compound	space group	system	functional	calculated band gap [eV]	observed
Fe6InGa3Al2 intermetallic	Cm	-	r²SCAN	0.00	-
SrB2O3F2	P31m	-	HSE06	8.87	-
HgGa2O2Se2	P1	-	HSE06	1.37	-
SrPbW2O8	I-4	on the lattice of BaSrW2O8	PBEsol	3.65	-
barium lanthanum palladium phosphide BaLaPd2P2	P-3m1	-1.2% isotropic strain within the (0001) plane	HSE06	0.00	-
B1 LaN	-	-	r²SCAN	0.21	-
Ba5Pt2Sn intermetallic	I4/mcm	-	HSE06	0.00	-
scandium niobium oxide ScNbO4	Cmmm	under uniaxial strain of +1.6% in the [100] direction	DSH	4.22	unstrained ScNbO4 (monoclinic wolframite-type, P2/c): band gap 4.8 eV (powder, UV-vis diffuse reflectance)